First-principles data

r²SCAN run on Ta3W (Immm), (015) surface finished: E_vac − E_F = 4.07 eV
r²SCAN run on Nb₆AlSb (No. 200) finished: enthalpy of formation = -0.29 eV atom⁻¹
r²SCANh run on Ca₁₆MnSn₁₅O₄₈ (No. 2) finished: calculated energy band gap = 3.58 eV
r²SCAN run on Ba₂Mg₇ (No. 166) finished: density = 2.65 g/cc, E_hull (compound itself excluded from the hull) = 17 meV/atom, cohesive energy = 1.85 eV atom⁻¹, N(E_F) = 0.68 per eV per atom
r²SCAN run on RbNbO3 (C2/m) finished: volume = 16.7 Å^3/atom [measured: RbNbO3 (P-1): volume = 17.24 Å³/atom (diffraction)]
r²SCAN+rVV10 run on Sc₇Ir₂S₂ (No. 44), (011) surface finished: surface energy γ = 1.15 J/m2
HSE06 run on SrZn₇O₈ (No. 8) finished: net magnetization = 0.00 μB per atom
r²SCAN+rVV10 run on TiZn4 (Imma) finished: density = 7.14 g/cc, E_hull (compound itself excluded from the hull) = 22 meV/atom, cohesive energy = 2.50 eV atom⁻¹, N(E_F) = 0.53 per eV per atom
r²SCAN run on HfNi₂Al₅ (No. 139) finished: volume = 14.3 Å^3/atom
r²SCAN+U with 6 eV on Ni run on MgZnNiMnTi₄O₁₂ (No. 1), (010) surface, on: anion, u: Ni 6 finished: H adsorption energy at an anion site = 0.32 eV
r²SCANh run on Zn₈Ti₇SiN₁₆ (No. 1) finished: net magnetization = 0.00 μB per atom
RPBE run on TaWNi₆ (No. 25), (001) surface finished: RPBE ΔE_ads(*H) = -0.50 eV
r²SCAN run on MgMnB₂O₅ (No. 2) finished: enthalpy of formation = -2.59 eV atom⁻¹
r²SCAN run on B19 TiPd (Pmma), (001) surface finished: E_vac − E_F = 4.42 eV
r²SCAN run on β-NaFeO2-type magnesium tin nitride, interstitial Zn (Znᵢ) finished: change in the cell's net magnetic moment due to a single zinc interstitial = 0.00 Bohr magnetons
HSE06 run on Ca3In2Ge3O12 (Ia-3d) finished: enthalpy of formation = -2.25 eV atom⁻¹